According to PET-OMat-S (machine-learned potential), the Sc-Ir-Ga compound ScIrGa [No. 189] has a V/N of 17.3 Å³/atom.
At the GGA-PBEsol level, ZrSi2 [P21/m] shows a V/N of 16.3 Å³/atom. In the lab, ZrSi2 (Cmcm) shows a volume of 16.71 Å³/atom (diffraction).
According to r2SCAN meta-GGA, the niobium vanadium boride NbVB2 [No. 109] has a V/N of 10.3 Å³/atom.
According to GGA-PBEsol, the lithium tin oxide Li4SnO4 [No. 63] has a V/N of 10.5 Å³/atom.